Simulation summary

## Ga (space group Cmce), (001) plane strained biaxially by -1.2%
DFT-PBEsol results
lattice constant a: 4.444 Å
lattice constant b: 7.555 Å
lattice constant c: 4.553 Å
density: 6.059 g/cm³
mean distance to the nearest neighbour: 2.477 Å
shortest distance from Ga to its first shell of neighbours: 2.477 Å
measured: Ga (Cmce): a = 4.523, b = 7.661, c = 4.524 Å (diffraction, on the paper's own axes); unstrained Ga (Cmce): density 5.907 g/cm³ (at STP)